Calculated properties

According to DFT (PBEsol), Hg5SSeTe3 in R3m, #160 has a mean atomic volume of 31.5 Å3/atom.

At the HISS level, Ga3Al2BP6 in P3m1 shows a mean atomic volume of 18.7 Å3/atom.

At the hybrid DFT (HSE06) level, ZrZn in Pnma shows a mean atomic volume of 18.8 Å3/atom. In experiments on ZrZn (Pm-3m), the volume is 18.56 Å³/atom (diffraction).

According to rVV10, InGaS3 in Cmc21, #36 (-3% axial strain in the [100] direction) has a mean atomic volume of 22.9 Å3/atom.

According to PET-MAD-S 1.6 (machine-learned potential), HgTe in P42/mnm has a mean atomic volume of 37.7 Å3/atom. In the lab, HgTe (F-43m) shows a volume of 33.50 Å³/atom (diffraction).

At the DFT (LDA) level, Rb2FCl in R-3m, #166 shows a mean atomic volume of 25.6 Å3/atom.

At the hybrid DFT (HSE06) level, double perovskite LiBa2ReO6 shows a mean atomic volume of 13.4 Å3/atom.

At the DFT (PBEsol) level, BaP in C2/m, #12 shows a mean atomic volume of 29.7 Å3/atom.